crystal; space group; case; measured; theory; remark; atomic volume [Å³ per atom]
Cd2NF; Fd-3m; -; -; PET-MAD-S 1.6 (machine-learned potential); -; 14.4
Fe2P-type dipalladium silicide; -; ε_[11-20] = -1.5%, uniaxial; unstrained Pd2Si (P-62m): volume = 13.94 Å³/atom (diffraction); HSE06; -; 14.0
Al3BAs4; Cm; -; -; r2SCAN; doubtful: two programs disagree under PBEsol; 20.5
MgAg2GeTe4; I-42m; -; -; PBEsol; -; 31.0
Cu3Co4Ni5; Pmm2; -; -; PBEsol; -; 10.6
Ca3WO6; Fm-3m; at 3 GPa; Ca3WO6 (P21/c) at ambient pressure: volume = 12.91 Å³/atom (diffraction); PET-MAD-S 1.6 (machine-learned potential); -; 13.3
Ba3ErVS6; R-3c; -; -; PBE; -; 25.6
silicon ditelluride (SiTe2); I4/mcm; -; -; HSE06; -; 25.9
Nb8Mo; I4/mmm; -; -; HSE12s; -; 17.5
Fe3Co4Ni5; P4/mmm; -; -; EAM (force field); -; 11.2
Fe5B2Ga; I4/mcm; -; -; PBEsol; -; 9.9
YNi2O6; P-31m; -; -; r2SCAN; -; 10.9
MgGeO3; P21/m; +1.5% uniaxial strain along [010]; unstrained MgGeO3 (C2/c): volume = 10.88 Å³/atom (293 K, diffraction); r2SCAN+D3(BJ); -; 12.0
ZrNH; P42/mmc; -; -; r2SCAN; -; 10.6
Ga3In3As4Sb2; P3m1; -; -; PET-OMAD-S (machine-learned potential); -; 27.4
Sb2Se2S; R3m; -; -; rev-vdW-DF2; -; 26.1
CdHg3Zn3Te7; R3m; under biaxial strain of -1.2% in the (0001) plane; -; SG4; -; 31.1
C6H8Al2O4; P-1; +1% uniaxial strain along [001]; -; rVV10; -; 9.8
Au2Se; P-3m1; -; -; optPBE-vdW; -; 21.1
CuCo2IO6; R3; -; -; CHGNet 0.3.0 (machine-learned potential); -; 10.9
MgV2ZrO6; R3; treated as non-magnetic; -; PBEsol; -; 10.3
Ba2MnP2O8; C2/m; -; Ba2MnP2O8 (P21/c): volume = 14.89 Å³/atom (diffraction); HSE06; -; 16.6
C4Cl4S3; P-1; under biaxial strain of +0.75% in the (001) plane; unstrained C4Cl4S3 (P-1): volume = 21.18 Å³/atom (180 K, diffraction); HSE06+D3; -; 22.9
RbIBr; Cm; -; -; r2SCAN; -; 46.9